{"compound": "monoclinic Sb4O2S2TeSe", "space_group": "Cm", "system": "-1% uniaxial strain along [010]", "method": "r2SCAN+D3(BJ)", "lowest optical phonon at the zone centre (negative if imaginary) [cm⁻¹]": 30.12}
{"compound": "tetragonal Ca3SrS4", "space_group": "P4/mmm", "method": "PBEsol", "lowest optical phonon at the zone centre (negative if imaginary) [cm⁻¹]": 73.16, "mean electronic relative permittivity": 5.113, "long-wavelength refractive index (mean over directions)": 2.261, "birefringence (extraordinary less ordinary index)": 0.002}
{"compound": "triclinic CsGeTeS2", "space_group": "P1", "method": "PBEsol", "lowest optical phonon at the zone centre (negative if imaginary) [cm⁻¹]": 31.95}
{"compound": "diamond (C)", "system": "+2.4% uniaxial strain along [111]", "method": "r²SCAN", "lowest optical phonon at the zone centre (negative if imaginary) [cm⁻¹]": 1249, "mean lattice thermal conductivity at 300 K [W/(m K)]": 2053, "lattice thermal conductivity across the c axis at 300 K [W/(m K)]": 2092, "lattice thermal conductivity along the c axis at 300 K [W/(m K)]": 1975, "mean lattice thermal conductivity at 300 K with a single isotope of each element [W/(m K)]": 2921, "experimental value": "unstrained C (Fd-3m): thermal conductivity = 2200 W/(m K) (300 K); unstrained C (diamond, Fd-3m): thermal conductivity = 2000 W/(m K) (293 K), thermal conductivity = 19.5 W/(cm K) (polycrystal, 298 K, CVD, 0.5 mm thick, 30 um grains, steady-state heat flow)"}
{"compound": "tetragonal Ag2TeI4", "space_group": "I4/m", "system": "-1.6% biaxial strain in the (100) plane", "method": "MACE-MPA-0 (machine-learned potential)", "lowest optical phonon at the zone centre (negative if imaginary) [cm⁻¹]": 32.90}
{"compound": "monoclinic AsNS2F6", "space_group": "C2/m", "system": "at 1 GPa", "method": "rVV10", "lowest optical phonon at the zone centre (negative if imaginary) [cm⁻¹]": 60.91}
{"compound": "trigonal Ti4CAs2N", "space_group": "P-3m1", "method": "PET-OMAD-S (machine-learned potential)", "lowest optical phonon at the zone centre (negative if imaginary) [cm⁻¹]": 123.8}
{"compound": "tetragonal Al2GeTe", "space_group": "I-42d", "system": "+0.75% shear strain between [100] and [001]", "method": "r²SCAN", "lowest optical phonon at the zone centre (negative if imaginary) [cm⁻¹]": 77.83, "mean electronic relative permittivity": 10.07, "long-wavelength refractive index (mean over directions)": 3.174}
{"compound": "trigonal PtZrTiS6", "space_group": "P3m1", "method": "r2SCAN+D3(BJ)", "lowest optical phonon at the zone centre (negative if imaginary) [cm⁻¹]": 27.53}
{"compound": "PtAlF6", "space_group": "C2/m", "method": "r2SCAN+rVV10", "lowest optical phonon at the zone centre (negative if imaginary) [cm⁻¹]": 88.67}
{"compound": "hexagonal BiAlCaO", "space_group": "P63mc", "method": "r²SCAN", "lowest optical phonon at the zone centre (negative if imaginary) [cm⁻¹]": 44.43, "mean lattice thermal conductivity at 300 K [W/(m K)]": 2.696, "lattice thermal conductivity across the c axis at 300 K [W/(m K)]": 2.605, "lattice thermal conductivity along the c axis at 300 K [W/(m K)]": 2.876, "mean lattice thermal conductivity at 300 K with a single isotope of each element [W/(m K)]": 2.699}
{"compound": "monoclinic HgMgS2", "space_group": "Cm", "method": "PBEsol", "lowest optical phonon at the zone centre (negative if imaginary) [cm⁻¹]": 47.34, "mean electronic relative permittivity": 7.343, "mean lattice thermal conductivity at 300 K [W/(m K)]": 1.975, "mean lattice thermal conductivity at 300 K with a single isotope of each element [W/(m K)]": 1.983, "long-wavelength refractive index (mean over directions)": 2.710}
{"compound": "rhombohedral Be6CdS7", "space_group": "R3m", "method": "PET-MAD-S 1.6+D3(BJ) (machine-learned potential)", "lowest optical phonon at the zone centre (negative if imaginary) [cm⁻¹]": 43.26}
{"compound": "orthorhombic Pt2Mo", "space_group": "Immm", "system": "-1% uniaxial strain along [010]", "method": "r²SCAN", "lowest optical phonon at the zone centre (negative if imaginary) [cm⁻¹]": 110.6}
{"compound": "tetragonal ZnCdGeS4", "space_group": "I-4", "method": "PBEsol", "lowest optical phonon at the zone centre (negative if imaginary) [cm⁻¹]": 75.72, "mean electronic relative permittivity": 6.579, "long-wavelength refractive index (mean over directions)": 2.565, "birefringence (extraordinary less ordinary index)": -0.007}
{"compound": "cubic Cu3PSe4", "space_group": "P-43m", "method": "HSE06", "lowest optical phonon at the zone centre (negative if imaginary) [cm⁻¹]": 48.20}